DFT results

At the r2SCAN meta-GGA level, La2CuZn4Si3 (P-4m2) shows a mean Bader charge (La) of 1.48 e, a mean Bader charge (Cu) of -0.38 e, a mean Bader charge (Zn) of -0.07 e and a mean Bader charge (Si) of -0.76 e.
At the r2SCAN shifted to the HSE06 gap level, PdSc2NpO8 (Cmmm) shows a refractive index at long wavelengths of 2.40, an electronic permittivity of 5.78, a refractive index at 589 nm of 2.55, a birefringence at long wavelengths of 0.341, a birefringence at 589 nm of 0.404 and an onset of direct absorption at 1 per μm of 2.72 eV.
According to r2SCAN meta-GGA, MnNiZn6 (P4/mmm) has a log moment slope with log volume of 0.74 and a hydrostatic bulk modulus of 112 GPa.
At the r2SCAN meta-GGA level, BaSrHg4 (P6/mmm) shows a colour CIELAB (L*) of 76, a colour CIELAB (a*) of 2, a colour CIELAB (b*) of 11 and a colour CIELAB (C*) of 11.
At the r2SCAN+U shifted to the HSE06 gap level, KBeCrO3 (P21/m) shows a refractive index at long wavelengths of 1.78, an electronic permittivity of 3.18, a refractive index at 589 nm of 1.81, a birefringence at long wavelengths of 0.124, a birefringence at 589 nm of 0.136 and a Abbe number of 40.
At the r2SCAN meta-GGA level, Zr12RhIn3 (P4/mmm) shows a mean Bader charge (Zr) of 0.56 e, a mean Bader charge (Rh) of -2.24 e and a mean Bader charge (In) of -1.48 e.
At the r2SCAN meta-GGA level, NbW5Mo4 (P4/mmm) shows an absorption of a small sphere in water (400 to 700 nm) of 10 μm²/μm³ and an absorption of a small sphere in water (700 to 1350 nm) of 4.4 μm²/μm³.
According to r2SCAN meta-GGA, K2NaI3 (Immm) has a r2SCAN gap without the coupling of 4.47 eV.
According to r2SCAN+rVV10, germanium ditelluride (I-42d) has an electrons per atom (filled shells, Ge 4s) of 1.4, a band centre from the valence band top (filled shells, Ge 4s) of -9.55 eV, an electrons per atom (filled shells, Ge 4p) of 2.5, an electrons per atom (filled shells, Te 5s) of 1.8, a band centre from the valence band top (filled shells, Te 5s) of -10.94 eV and an electrons per atom (filled shells, Te 5p) of 4.1.
As measured, EuNi5In (R-3m) has a volume of 14.70 Å³/atom (293 K, diffraction). According to r2SCAN meta-GGA, EuNi5In (R-3m) has a volume of 14.5 Å³ per atom.
At the r2SCAN meta-GGA level, YRhSn2 (Cmcm) shows an electrons per atom (filled shells, Y 4d) of 2.1, a band centre from the Fermi level (filled shells, Y 4d) of -2.70 eV, an electrons per atom (filled shells, Rh 4d) of 8.5, a band centre from the Fermi level (filled shells, Rh 4d) of -2.75 eV, an electrons per atom (filled shells, Sn 5s) of 1.3 and a band centre from the Fermi level (filled shells, Sn 5s) of -8.06 eV.
At the r2SCAN meta-GGA level, SrIrVO6 (C2) shows a sizes of spin moments (with spin-orbit coupling, Ir) of 0.67 μB.